Simulation summary

At the LDA level, wurtzite ZnO doped with 33.3% Ca on the cation sites (stress-free, one quasi-random Zn32Ca16O48 cell) (remark: not checked against measurements) shows a lattice constant a of 3.376 Å and a lattice constant c of 5.152 Å.
According to GGA-PBEsol, calcium- and zirconium-codoped wurtzite GaN, with 8.33% and 8.33% of cation sites occupied, respectively ((0001) film at -2% biaxial strain, one quasi-random Ga40Ca4Zr4N48 cell) (remark: not checked against measurements) has a lattice constant a of 3.204 Å and a lattice constant c of 5.310 Å.
At the LDA level, N-doped rutile TiO2 (2 N on O sites and 1 O vacancy per 8 formula units) (lowest arrangement found, stress-free, space group Imm2, the ideal rutile cell's axes a ≤ b) (remark: not checked against measurements) shows a lattice constant a of 4.570 Å, a lattice constant b of 4.570 Å, a lattice constant c of 2.963 Å, a volume per formula unit of 30.94 Å³ and a largest deviation of a cell angle from 90° of 1.8 degrees.
At the LDA level, polar orthorhombic HfO2 with Ce substituting for 12.5% of the cations ((001) film at 0% biaxial strain, one quasi-random Hf28Ce4O64 cell) (remark: not checked against measurements) shows a lattice constant a of 5.218 Å, a lattice constant b of 5.032 Å and a lattice constant c of 5.061 Å.
According to r2SCAN+rVV10, hafnium-doped, cation-deficient Al0.67Sc0.33N, hexagonal BN-like polymorph with planarity enforced, 12.5% dopant and 4.17% compensating vacancies on cation sites (stress-free, one quasi-random Al24Sc16Hf6N48 cell) (remark: not checked against measurements) has a lattice constant a of 3.491 Å and a lattice constant c of 4.367 Å.
According to r2SCAN+rVV10, polar orthorhombic (Pca21) Hf0.5Zr0.5O2 with La on 6.25% of the cation sites and compensating vacancies on 1.56% of the O sites ((111) film at +1% biaxial strain, one quasi-random Hf15Zr15La2O63 cell) (remark: not checked against measurements) has a lattice constant a of 5.300 Å, a lattice constant b of 5.088 Å and a lattice constant c of 5.127 Å.
At the GGA-PBEsol level, layered hexagonal (held flat) Al0.67Sc0.33N with Ti on 18.8% of the cation sites and compensating vacancies on 6.25% of the cation sites (stress-free, one quasi-random Al20Sc16Ti9N48 cell) (remark: not checked against measurements) shows a lattice constant a of 3.471 Å and a lattice constant c of 4.294 Å.
According to LDA, Ga0.75Sc0.25N (wurtzite), O content 12.5% of anion sites, compensating cation vacancies 4.17% of cation sites (stress-free, one quasi-random Ga34Sc12N42O6 cell) (remark: not checked against measurements) has a lattice constant a of 3.253 Å and a lattice constant c of 5.120 Å.
According to LDA, Sc-doped polar orthorhombic Hf0.5Zr0.5O2 (Pca2₁) with Sc on 12.5% of cation sites and charge-compensating vacancies on 3.12% of O sites ((111) film at -2% biaxial strain, one quasi-random Hf14Zr14Sc4O62 cell) (remark: not checked against measurements; the polar phase is strongly distorted) has a lattice constant a of 5.091 Å, a lattice constant b of 4.990 Å and a lattice constant c of 5.022 Å.
At the GGA-PBEsol level, wurtzite GaN doped with 8.33% Gd on the cation sites ((0001) film at -2% biaxial strain, one quasi-random Ga44Gd4N48 cell) (remark: not checked against measurements) shows a lattice constant a of 3.174 Å and a lattice constant c of 5.297 Å.
At the r2SCAN+rVV10 level, Al-substituted rutile TiO2 (8-f.u. supercell, 2 Al_Ti, 1 oxygen vacancy) (lowest arrangement found, (110) film at 0% biaxial strain, space group Cm, the ideal rutile cell's axes a ≤ b) (remark: not checked against measurements) shows a lattice constant a of 4.534 Å, a lattice constant b of 4.534 Å, a lattice constant c of 2.954 Å, a volume per formula unit of 30.35 Å³ and a largest deviation of a cell angle from 90° of 1.7 degrees.
According to r²SCAN, β-MoB (axes c < a < b) has a lattice constant a of 3.147 Å, a lattice constant b of 8.493 Å and a lattice constant c of 3.083 Å. In experiments on MoB (Cmcm), a = 3.142, b = 8.496, c = 3.072 Å (on the paper's own axes).